DFT results

shirokshinite (K0.5Na0.5MgSi2O5F), -4.5% axial strain along [100] at fixed cross-section by HSE06 hybrid DFT -> calculated lowest direct band-gap energy E_dir 7.417 eV
Cu2ZnI4 (space group P-42m) by DD-RSH-CAM -> calculated lowest direct band-gap energy E_dir 3.803 eV [measured: Cu2ZnI4 (I-42m): band gap 3.1 eV (film, optical absorption)]